Computed values

According to DSH, InGa₂P₃ (Cmc2₁) has a calculated band gap of 2.25 eV.
At the PET-OMat-S (machine-learned potential) level, ZrSnS₄ (I4̄) shows an E_f of -0.77 eV per atom.
At the HSEsol level, TiNbMoCu (F4̄3m) (+1% biaxial strain parallel to (001)) shows a volume per atom of 15.2 Å^3/atom.
In experiments on AgInTe2 (I-42d), the volume is 33.02 Å³/atom (diffraction). At the DFT-r2SCAN level, chalcopyrite AgInTe₂ shows a volume per atom of 34.1 Å^3/atom.
At the DFT-HSE06 level, MoIr3 (P63/mmc) (+0.75% biaxial strain in the (0001) plane) shows a calculated band gap of 0.00 eV.
According to DFT (LDA), SrLa2SnO6 (R3) has a volume per atom of 15.2 Å^3/atom.
At the PBEsol+DMFT level, Mn₂B (I4/mcm) shows a largest persistent d-electron local moment in the paramagnet of 0.344 μ_B, a largest instantaneous d-electron local moment of 1.976 μ_B and a quasiparticle mass enhancement factor m*/mb of 1.464.
According to SCAN+rVV10, ordered NaZnGe₀.₅Sn₀.₅ (P6̄m2) has a volume per atom of 20.2 Å^3/atom.
At the DFT-r2SCAN level, ordered Mg₀.₂₅Cd₀.₅Zn₀.₂₅Se (P4̄2m) shows a min. optical phonon freq. at Γ (imag. as negative) of 44.26 cm⁻¹.
According to GW (G₀W₀@HSE06), ordered CsSnBr₀.₅Cl₂.₅ (Cm) has a calculated minimum direct band gap of 4.774 eV.
According to DFT (LDA), CdMg3O4 (Cmmm) (remark: without LO-TO splitting) has a maximum zone-center phonon frequency (no LO-TO splitting) of 588 cm⁻¹.
At the DFT-PBEsol level, Co₂IrAl₃ (P4/mmm) shows a transverse acoustic velocity vT in polycrystalline form of 3.669 km s⁻¹ and a Debye temperature from elastic constants of 530.1 K.
Experiment gives MnRhSb (F-43m) a saturation moment per atom of 1.21 μB (C1_b half-Heusler). At the mBEEF level, half-Heusler MnRhSb shows a net magnetization of 1.26 μB/atom.
According to DFT-PBEsol, CsRb3Fe2O4 (Amm2) (remark: without LO-TO splitting) has a maximum zone-center phonon frequency (no LO-TO splitting) of 761 cm⁻¹.
According to AM05, Sr3Ag2Sn2P4 (P-3m1) has a volume per atom of 24.1 Å^3/atom.
According to mBJ, CdGaSbS (R3m) has an electron band mass of 0.16 m_e.
According to optPBE-vdW, Sc3AlN4 (Amm2) has a volume per atom of 14.1 Å^3/atom.
At the DFT-PBEsol level, LiC₂S₂ (C2/m) shows a calculated minimum direct band gap of 1.216 eV.
At the DFT-r2SCAN level, MgPb₃O₄ (P4̄3m) (remark: without LO-TO splitting) shows a maximum zone-center phonon frequency (no LO-TO splitting) of 454 cm⁻¹.
At the DFT-r2SCAN level, HgCu4 (I4/m) (-1% uniaxial strain along [110]) (remark: without LO-TO splitting) shows a maximum zone-center phonon frequency (no LO-TO splitting) of 198 cm⁻¹.
According to DFT-HSE06, ordered Cd₀.₂₅Zn₀.₇₅O (P4̄m2) (uniaxial [001] strain of +1%, laterally clamped) has a min. optical phonon freq. at Γ (imag. as negative) of 73.19 cm⁻¹.
At the DFT-PBEsol level, ZrPdNiAl (F4̄3m) shows a calculated band gap of 0.00 eV.
At the DFT-PBEsol level, Ti₃TaC₂ (R3̄m) shows an E_f of -0.68 eV per atom.
According to DFT-HSE06, TiRuNiAl (F4̄3m) (fixed HfRuNiAl cell) (remark: doubtful; without LO-TO splitting) has a maximum zone-center phonon frequency (no LO-TO splitting) of 274 cm⁻¹.